Calculated properties

Calculations on cubic Nb1 Ti1 V1 W1 (F-43m) (at 3 GPa) with r2SCAN yield a lattice constant a of 6.303 Å, a density of 9.963 g/cm³, a mean distance to the nearest neighbour of 2.729 Å, a shortest distance from W to its first shell of neighbours of 2.729 Å, a longest distance from W to its first shell of neighbours of 2.729 Å and a change in volume of -1.519 %.
Calculations on cubic perovskite BaNbO3 with r2SCAN yield a reflectance at 589 nm of 41.29 %, a refractive index at 589 nm of 0.264, an extinction coefficient at 589 nm of 0.449, a refractive index at 193 nm of 1.205 and an extinction coefficient at 193 nm of 0.926.
Calculations on anatase titanium dioxide (I41/amd) (+1.5% uniaxial strain along [110]) with PBEsol yield a volume of 11.4 Å³ per atom. As measured, unstrained TiO2 (I41/amd) has a volume of 11.35 Å³/atom (298 K, diffraction).
Calculations on orthorhombic Pb3 S1 Se3 Zn1 (Amm2) with r2SCAN yield a computed band gap of 0.81 eV.
With HSE06, we obtain for PtSiS (Pca21) (at 10 GPa) a computed band gap of 2.06 eV.
Calculations on rhombohedral ordered Sc0.25In0.25Ga0.5N (R-3m) (-2.4% biaxial strain in the (0001) plane) with PBEsol yield a computed smallest direct gap of 1.819 eV.
With DD-r²SCANH, we obtain for CdSiBr6 (R-3) a computed band gap of 2.87 eV.
With HSE06, we obtain for orthorhombic Cu1 Li1 Zr4 (Cmmm) a density of states within about 0.2 eV of the Fermi level of 0.455 states/eV per atom.
Calculations on Cs3RbPd2Te2Se2 (P1) with r2SCAN yield a long-wavelength refractive index (mean over directions) of 2.500.
With TASK, we obtain for orthorhombic Ba1 Ca1 Cd1 O3 (Cmcm) a mean electron mass of 0.56 electron masses.
Calculations on In2VAsO8 (Amm2) with PBEsol yield a static permittivity of 9.4.
With PBEsol, we obtain for Mn2FeSi (F-43m) (remark: not the ground state; doubtful) a volume of 10.6 Å³ per atom.